First-principles data

DFT (PBE) gives rhombohedral BaTiO3 (R3m) a computed minimum direct energy gap of 2.681 eV. Measurements on BaTiO3 (tetragonal, P4mm) find a smallest direct gap of 3.13 eV (single crystal, 298 K, from k^2 extrapolation, optical absorption edge).
rSCAN predicts that a 2D slab of PbGeCTe (in-plane εxx = εyy = -2%) (remark: doubtful) has a N(E) within ~0.2 eV of EF of 0.212 states/eV per atom.
MACE-MPA-0+D3(BJ) (machine-learned potential) gives ordered MoS₁.₅Se₀.₅ (P3m1) a volume of 18.3 Å3/atom.
optB88-vdW predicts that CuTaS₃ (Pnma) (-2.25% uniaxial strain parallel to [001]) has a computed Eg of 0.41 eV. Experimentally, CuTaS3 (Pnma) has an optical gap of 1.0 eV (roughly, at an unstated temperature, by diffuse reflectance, on a powder).
rev-vdW-DF2 gives MgSn₂GeO₄ (Cm) (under an applied pressure of 0.5 GPa) a volume of 15.1 Å3/atom.
HSE06 hybrid DFT predicts that Bi5AsSe3Te3 (P3m1) (+3% biaxial strain in the (0001) plane, other dimensions held) (remark: doubtful: the k-points may have missed a band edge, or a crossing of bands) has a computed Eg of 0.33 eV.
DFT (PBEsol) gives ordered Zr₀.₇₅Hf₀.₂₅O₂ (C2/c) a total-energy difference E − E(ordered P4̄m2) of -0.171 meV/atom.
DFT (PBE) predicts that SiPb (I4̄m2) has a N(E) within ~0.2 eV of EF of 0.480 states/eV per atom and an average Fermi velocity of 11.68 10⁵ m/s.